sulvanite-type Cu3NbTe4 by phonons at Γ and the response to a field (r2SCAN) => static relative permittivity supplied to AMSET 9.3, effective polar-optical-phonon (POP) energy 17 meV
C6H2F4 (P21/c) by r2SCAN+D4 => density ρ 1.90 g/cc, energy relative to the most stable decomposition products 319 meV per atom
Zr3GeO8 (I-42m, no. 121) by G0W0@r2SCAN => p-type Fermi surface complexity factor Nv*K* from G0W0 1.6, minimum directional hole effective mass (G₀W₀) 2.57 m0, G0W0 hole effective mass along the heaviest direction 2.73 m0, assured hole complexity factor (G0W0) 1.6, assured m*_DOS,h (G₀W₀) 3.62 m0
kesterite Ag2ZnGeS4 (I-4) by r2SCAN+rVV10 => κ_lat along the a axis at 300 K from the phonon Boltzmann equation in r2SCAN 0.72 W m⁻¹ K⁻¹, lattice thermal conductivity along the b axis at 300 K (BTE, r2SCAN) 0.72 W m⁻¹ K⁻¹, lattice thermal conductivity κL in the c direction at 300 K from the phonon BTE with the r2SCAN functional 0.57 W m⁻¹ K⁻¹, cutoff MFP giving half of the total lattice thermal conductivity at 300 K by the BTE with the r2SCAN meta-GGA 3.9 nm, isotropic average of the lattice thermal conductivity tensor at 300 K without isotopic disorder (phonon Boltzmann equation, r2SCAN meta-GGA) 0.67 W m⁻¹ K⁻¹, four-phonon scattering fraction for heat-carrying modes at 300 K from the Boltzmann transport equation with r2SCAN 36.2 %
spinel CdAl2S4 (Fd-3m) by DFT-r2SCAN => magnetic moment per atom 0.00 Bohr magnetons per atom
VNiAs (Pnma) by r2SCAN+rVV10 => magnetic moment per atom 0.00 Bohr magnetons per atom
Ba3ZnO4 (R-3c, no. 167) by r2SCAN+rVV10 => ΔEf -2.57 eV atom⁻¹
tetrafluoroethene (P21/c, no. 14), (10-2) surface by r2SCAN+rVV10 => surface energy γ 0.13 J m-2
Ba8CuIn2 (C2/m, no. 12), (100) surface by r2SCAN+rVV10 => surface energy γ 0.46 J m-2
Fe13Ir3 (P4/mmm, no. 123), (102) surface by DFT-r2SCAN => surface energy γ 2.66 J m-2
Ti3GeO8 (P2/m) by r2SCANh => ΔEf -2.97 eV atom⁻¹
AgZn2BO4 (Pmn21) by TASK => theoretical offset of the lowest direct gap above the band gap from the TASK meta-GGA 0.66 eV
PdS2Cl6 (P-1, no. 2), (001) surface by r2SCAN+rVV10 => surface energy γ 0.13 J m-2
copper antimony disulphide (Pnma, no. 62), temperature: 300 by HSE06+D3 => largest eigenvalue of the κl tensor at 300 K (HSE06 + BTE) 6.08 W m⁻¹ K⁻¹, isotopically pure mean κL at 300 K (HSE06, BTE) 4.31 W m⁻¹ K⁻¹, relative weight of the four-phonon channel in the scattering of phonons that carry heat, from HSE06-based Boltzmann transport at 300 K 14.0 %, HSE06 BTE mean free path Λ50 at 50% thermal conductivity accumulation at 300 K 86.0 nm, BTE-calculated a-axis lattice thermal conductivity κL at T = 300 K at the HSE06 level 4.18 W m⁻¹ K⁻¹, lattice thermal conductivity along the b axis at 300 K from the Boltzmann transport equation with HSE06 6.08 W m⁻¹ K⁻¹ [experiment: thermal conductivity = 1.5 W/(m K) (300 K)]
Ag2CdO4 (I41/a, no. 88) by r2SCAN+U => bulk elastic modulus 123 GPa
ZnSb2F8 (P21/c, no. 14), carriers: electrons by HSE06 with spin-orbit coupling where it matters, at 300 K => electron density-of-states effective mass (HSE06) 1.59 m0